Formula & Space group & System & measured & Method & Remark & Result \\
\hline
YScO$_3$ (yttrium scandate) & R32 & - & YScO3 (perovskite, Pnma): density = 4.931 g/cm³ (from unit-cell volume) & PBEsol & - & lattice parameter a 5.552 Å; unit-cell parameter c 14.48 Å; density ρ 4.686 g/cc; average nearest-neighbour interatomic distance 2.144 Å \\
copper indium gallium oxide Cu$_2$InGaO$_4$ & P$\bar{3}$m1 & - & - & PBE+U & doubtful & reciprocal of the direction-averaged inverse hole effective mass 2.309 mₑ \\
MgCd3Cu2O6 & P3m1 & - & - & PBEsol & - & volume 13 A^3/atom \\
NaBiS$_2$ (sodium bismuth sulfide) & R$\bar{3}$m & - & - & PBE & - & effective mass of electrons 0.24 mₑ \\
Mg$_3$As$_2$O$_8$ & P2$_1$/c & at the lattice parameters of Mg$_3$P$_2$O$_8$ & - & PBE & - & average nearest-neighbour interatomic distance 1.761 Å; mean distance between the arsenic site and the 4 closest atoms 1.704 Å \\
cesium nickel oxide Cs$_2$Ni$_2$O$_3$ & P2$_1$/c & - & - & r2SCAN & - & magnetic moment 0.0 μ_B/atom \\
tantalum tungsten molybdenum selenide TaWMo$_2$Se$_8$ & Pmm2 & biaxially strained by +1% in the (010) plane & - & PBE+D3(BJ) & doubtful & D(E) averaged from about 0.4 eV below to about 0.4 eV above E$_F$ 0.266 states/eV per atom \\
barium strontium iron hydride BaSrFeH$_6$ & F$\bar{4}$3m & - & - & LAK & - & volume 13 A^3/atom \\
hcp La & P63/mmc & -1.6% biaxial strain in the (0001) plane & - & PET-OMat-S (machine-learned potential) & - & E(ε) − E(0) 2.501 meV/atom; half-trace of the in-plane stress tensor (compression negative) -0.707 GPa \\
CsI & Fm-3m & - & CsI (Pm-3m): volume = 47.62 Å³/atom (diffraction) & revPBE & - & volume 60 A^3/atom \\
4H-silicon carbide & - & at 6 GPa & SiC (R3m) at ambient pressure: volume = 10.34 Å³/atom (diffraction) & r2SCAN & - & volume 10 A^3/atom \\
lutetium gallium aluminum oxide Lu$_2$GaAlO$_6$ & R3 & - & - & r2SCAN & - & volume 11 A^3/atom \\